MoN [P21/c]
functional: r2SCAN
density: 9.05 g/cm³
cohesive energy: 5.73 eV/atom
states at Fermi level: 0.32 per eV per atom
observed: MoN (hexagonal): density 9.2 g/cm³ (298 K)

Fe3Ir3Ga2 intermetallic [P4/nmm]
functional: r2SCAN
density: 13.88 g/cm³
energy above competing phases: 14 meV/atom
cohesive energy: 5.45 eV/atom
states at Fermi level: 0.30 per eV per atom

lithium oxide [Pnma]
functional: r2SCAN
electronic permittivity by r2SCAN: 2.87
observed: Li2O (Fm-3m): electronic permittivity 2.68 (infrared reflectivity)

Ac6CoPd2 intermetallic [P-62m]
functional: PBEsol
formation energy: -0.26 eV per atom

Rb2LiFeO4 [Cmc21]
functional: PBE0
calculated least direct gap: 3.11 eV
density: 3.71 g/cm³

zirconium nickel antimonide (Zr2NiSb3) [P-4m2], nonmagnetic calculation
functional: r2SCAN
shear modulus: 38 GPa
Young's modulus: 102 GPa

vanadium tetrafluoride [P2_1/c], start: r²SCAN
functional: DFT (r2SCAN)
band gap of the r2SCAN run from which G0W0 starts: 1.57 eV

manganese chromium oxide (MnCr5O16) [P-1]
functional: r2SCAN+U
largest atomic moment: 2.55 μB
magnetisation: 0.04 T
lead of parallel spins over the best other order: -10 meV per magnetic atom

vacancy-ordered double perovskite cesium zirconium bromide
functional: HSE06
calculated band gap: 3.86 eV
observed: Cs2ZrBr6 (Fm-3m): optical gap 3.76 eV (nanostructure, UV-visible absorption onset)

BaPbMn2O6 [P63/mmc]
functional: r2SCAN
largest atomic moment: 2.41 μB
magnetisation: 0.00 T
lead of parallel spins over the best other order: -86 meV per magnetic atom

LiLuS2 [R-3m]
functional: r2SCAN+rVV10
density: 5.35 g/cm³
energy above competing phases: -82 meV/atom
cohesive energy: 5.20 eV/atom

barium manganese copper phosphide (Ba2Mn2CuP3) [P6_3/mmc]
functional: r2SCAN
volume: 23.1 Å³ per atom

MnHfO3 [Pna21]
functional: r2SCAN+U
net magnetic moment: 0.00 μB per atom

TaMo2B2 [P4/mbm]
functional: r2SCAN
volume: 11.8 Å³ per atom

potassium barium strontium arsenide (K2BaSrAs2) [P2_1/m]
functional: a fit to the RPA's screening (on r2SCAN's bands)
inverse range of the screening: 1.12 Å⁻¹

LuAP [R3c]
functional: PBE
density: 7.98 g/cm³
energy above competing phases: 72 meV/atom
cohesive energy: 6.60 eV/atom
observed: LuAlO3 (perovskite, Pnma): density 8.34 g/cm³ (single crystal)

cobalt tetrafluoride [P2_1/c]
functional: r2SCAN+U
remark: the magnetic order is undecided
net magnetic moment: 0.60 μB per atom

rubidium barium tantalum oxide (RbBa2Ta3O10) [P4/mmm]
functional: r2SCAN+rVV10
density: 7.28 g/cm³
energy above competing phases: 18 meV/atom
cohesive energy: 6.89 eV/atom

scandium niobium carbide (ScNbC2) [P4/mmm], nonmagnetic calculation
functional: r2SCAN
volume: 11.7 Å³ per atom

sodium calcium scandium oxide (NaCaScO3) [C2]
functional: r2SCAN
volume: 12.1 Å³ per atom

potassium terbium copper selenide (KTb2CuSe4) [Cmcm]
functional: PBE
formation energy: -1.52 eV per atom

cesium iron oxide (Cs2FeO3) [Cmcm]
functional: r2SCAN+U
volume: 19.3 Å³ per atom

NaPd2Tl [P63/mmc]
functional: r2SCAN
net magnetic moment: 0.00 μB per atom

barium palladium oxide (Ba2PdO3) [Immm]
functional: r2SCAN+rVV10
bulk modulus: 101 GPa